DFT results

1. Cu5Ga in Cmmm, +1% biaxial strain in the (001) plane: DFT-HSE06 lowest ω_opt(Γ) (< 0 if imaginary) 123.3 cm⁻¹
2. ordered SnSe₀.₅S₁.₅ in R3̄m, #166, (0001) plane strained biaxially by +1.2%: DFT-PBEsol mean atomic volume 24 Å³/atom
3. BiK₂S₃SeY in Pm, #6: DFT-r2SCAN highest Γ-point phonon frequency of the simulation cell 253.0 cm⁻¹, K₂YBiS₄–K₂YBiSe₄ mixing energy (P2/m endmembers as reference) 7.77 meV/atom
4. AlAs₃BIn in Cm, #8: DFT-PBEsol bulk modulus K 79 GPa
5. Ba₃Cr₂S₆ in I4/mmm, #139: DFT-PBEsol stiffness matrix element C13 29.42 GPa, stiffness matrix element C33 98.91 GPa, stiffness matrix element C44 19.34 GPa, largest single-site spin moment (m_max) 2.564 μB, Poisson's ratio (Voigt–Reuss–Hill average) 0.289, polycrystalline longitudinal sound velocity 4.615 km/s
6. Cs2TiBr6 in Fm-3m: DFT-r2SCAN (remark: without LO-TO splitting) top zone-centre optical mode 250 cm⁻¹
7. ordered PbS₀.₂Se₀.₆Te₀.₂ in R3m, #160: DFT-PBEsol heat of formation -0.5 eV atom⁻¹
8. S in Cmcm, #63: rVV10 (remark: without LO-TO splitting) top zone-centre optical mode 696 cm⁻¹; vs experimental value: S (Fddd): highest zone-centre phonon = 476.8 cm⁻¹ (vibrational spectroscopy below 20 K)
9. BrCl₅Cs₂Li₄ in I4̄2m, #121: PET-OMAD-S (machine-learned potential) modulus of rigidity (Hill average) 9.95 GPa, Young's modulus (Voigt–Reuss–Hill average) 25.90 GPa, highest Γ-point phonon frequency of the simulation cell 394.0 cm⁻¹, CsLi₂Br₃–CsLi₂Cl₃ mixing energy (P4̄m2 endmembers as reference) 7.417 meV/atom, Poisson's ratio (Voigt–Reuss–Hill average) 0.302, polycrystalline longitudinal sound velocity 3.407 km/s
10. ZrWS3Se in P3m1: rVV10 mean atomic volume 21 Å³/atom
11. NaPbSb in F4̄3m, #216: DFT-r2SCAN heat of formation -0.3 eV atom⁻¹
12. ordered Mg₀.₂Zn₀.₈Se in I4̄m2, #119: DFT (LDA) computed min. direct gap 1.448 eV
13. AlHfPd₂Sr in I4̄m2, #119: DFT (LDA) N(E) within ~0.2 eV of EF 0.933 states/eV per atom
14. Ag₂Ti in P6/mmm, #191: DFT-r2SCAN mean atomic volume 17 Å³/atom
15. OSb₂Sr₄ in I4mm, #107: DFT-HSE06 computed bandgap 1.5 eV
16. PtTa₇ in I4/mmm, #139, -1% [100] uniaxial strain: DFT-HSE06 computed bandgap 0.0 eV
17. CSiZr₂ in Pmn2₁, #31: MS1 N(E) within ~0.2 eV of EF 0.439 states/eV per atom
18. CaCl₂ in P4₂/mnm, #136: HSE06+BSE binding energy of the lowest zero-momentum exciton 1.361 eV, EX (lowest bright state) 5.744 eV, RI at 589 nm (incl. excitons) 1.778; vs experimental value: CaCl2 (hydrophilite, Pnnm): refractive index = 1.605 (at 589 nm)
19. GeMgTe₂ in R3̄m, #166: DFT-PBEsol lowest ω_opt(Γ) (< 0 if imaginary) 71.70 cm⁻¹
20. AuPd in C2/m, #12: DFT-HSE06 mean atomic volume 16 Å³/atom
21. Li2ZnGeSe4 in I-42m: PET-MAD-S 1.6 (machine-learned potential) heat of formation -0.9 eV atom⁻¹
22. Sc2Cd2C in R-3m: DFT-PBEsol heat of formation -0.4 eV atom⁻¹
23. CaIn₂O₆Sn in R3, #146, (101̄0) plane strained biaxially by -0.75%: DFT (LDA) strain energy 0.999 meV/atom, mean in-plane stress (negative in compression) -1.670 GPa
24. GePb5C2 in P3m1: DFT-PBEsol heat of formation 0.8 eV atom⁻¹